First-principles data

crystal, symmetry, case, theory, volume [Å3/atom], observed
PdNi2AgSn2, No. 65, -, GGA-PBEsol, 17.5, -
YSH, No. 187, -, DFT-LDA, 14.2, -
Sr2GeO4, P21/c, -, GGA-PBEsol, 14.7, -
B7NP6, No. 146, -, r²SCAN, 10.7, -
SnO, No. 186, -, r²SCAN+rVV10, 18.8, SnO (P4/nmm): volume = 17.48 Å³/atom (diffraction)
Mg5CdZn2O8, P4/mmm, at 5 GPa, GGA-PBEsol, 9.8, -
Nb6C2N, No. 149, -, GGA-PBEsol, 13.6, -
B7N4Sb3, I-4m2, -, GGA-PBEsol, 10.8, -
Al5P4As, I-4, at 0.5 GPa, r²SCAN, 20.8, -
Cs2MgPbCl6, No. 225, -, r²SCAN50, 30.2, -
YCoNiB2, No. 119, -, SevenNet-0 (machine-learned potential), 12.0, -
KCaScF6, No. 174, -, PET-MAD-S 1.6 (machine-learned potential), 12.2, -